First-principles data

LuAgOSe (I4₁md) by MACE-MPA-0+D3(BJ) (machine-learned potential) → energy of formation -1.58 eV per atom
W₃Mo (R3̄m) by PBEsol → resistivity times mean free path, ρλ (in the basal plane) 7.798 10⁻¹⁶ Ω m², resistivity times mean free path, ρλ (along c) 7.613 10⁻¹⁶ Ω m²
In₅AgTe₃ (P6̄2m) by RPBE (remark: doubtful: it includes the strain energy of another functional's geometry) → energy of formation -0.04 eV per atom
SrSnO₃ (strontium stannate) (Cmcm) by PBE (remark: without LO-TO splitting) → top optical phonon 624 cm⁻¹
AlN (aluminum nitride) (F4̄3m) by HSE06 → calculated band gap 4.55 eV [experiment: band gap = 5.34 eV (zinc blende, indirect)]
zinc-blende chromium antimonide by MACE-MPA-0 (machine-learned potential) → volume 30.2 Å³ per atom [experiment: CrSb (P63/mmc): volume = 19.88 Å³/atom (diffraction)]
RuIr₂Co₃ (P3m1) by PW91 → net moment 0.80 μB per atom
Bi2SSeTe, sheet, -0.75% biaxial strain in its plane by PET-OMat-S (machine-learned potential) → lowest optical phonon at the zone centre (negative if imaginary) 39.94 cm⁻¹
Ga₈Se₅S₃ (P3m1), (0001)-plane biaxial strain: +0.5% by HSE06@PBE → calculated smallest direct gap 1.782 eV
I₂O₅ (iodine pentoxide) (P2₁/c) by MACE-MPA-0 (machine-learned potential) → volume 16.8 Å³ per atom
RbNaH₂O₂ (Pm), under biaxial strain of +3% in the (001) plane, other dimensions fixed by PBE0 → calculated smallest direct gap 4.807 eV
Hf₈C₃N₃ (C2/m), (001)-plane biaxial strain: +2% by r2SCAN → lattice constant a 10.46 Å, lattice constant b 4.650 Å, lattice constant c 9.033 Å, density 12.78 g/cm³, mean distance to the nearest neighbour 2.240 Å, shortest distance from Hf to its first shell of neighbours 2.208 Å
Ni (Fm-3m) by PW91 → density of states within about 0.2 eV of the Fermi level 1.675 states/eV per atom, mean Fermi velocity 2.817 10⁵ m/s, spin polarisation near the Fermi level -79.32 %, largest spin moment on one atom 0.679 μB [experiment: ordered moment = 0.6 μB (fcc, for Ni, 0 K, neutron diffraction)]
silicon clathrate VIII by optB86b-vdW → calculated band gap 1.28 eV [experiment: Si (diamond structure, Fd-3m): band gap = 1.12 eV]
Bi₃AsS₃ (R3m) by rSCAN → hole mass (harmonic mean over directions) 0.659 m_e
CuAgBr₂ (R3m) by SevenNet-l3i5 (machine-learned potential) (remark: without LO-TO splitting) → top optical phonon 164 cm⁻¹
ST12 germanium by PET-MAD-S 1.6 (machine-learned potential) → shear modulus (Hill average) 42.21 GPa, Young's modulus (Hill average) 101.3 GPa, energy relative to the P63/mmc structure 193.1 meV/atom, Poisson's ratio (Hill average) 0.200, Vickers hardness (empirical estimate) 6.373 GPa, longitudinal speed of sound in a polycrystal 4.412 km/s [experiment: Ge (Fd-3m): shear modulus = 56.4 GPa (isotropic-solid value), Young's modulus = 133 GPa (polycrystal, 298 K), Poisson's ratio = 0.28, longitudinal speed of sound = 5.41 km/s; Ge (diamond, Fd-3m): Knoop hardness = 800 kgf/mm² (298 K)]
TiSnS₄, nanosheet, uniaxial strain ε_xx = +1.5%, x ∥ shortest lattice vector by PBEsol → ionization potential 6.50 eV
hcp iron (P6₃/mmc) by PBE (remark: doubtful) → volume 10.2 Å³ per atom [experiment: Fe (Im-3m): volume = 11.76 Å³/atom (298 K, diffraction)]
SnPbSe₂ (R3̄m), (101̄0)-plane biaxial strain: -3.6% by PBEsol (remark: without LO-TO splitting) → top optical phonon 149 cm⁻¹
Y2Fe5Ni5 (Amm2), +3% biaxial strain in the (001) plane by PBE (remark: doubtful) → energy relative to the unstrained cell 16.84 meV/atom
Sn₂SbBr (P6̄m2) by LDA → calculated band gap 0.00 eV
CdZnS₂ (P3m1) by PBEsol (remark: without LO-TO splitting) → top optical phonon 326 cm⁻¹
La₄InSnSi₄ (P4/m), at 6 gigapascals by r2SCAN → volume 23.6 Å³ per atom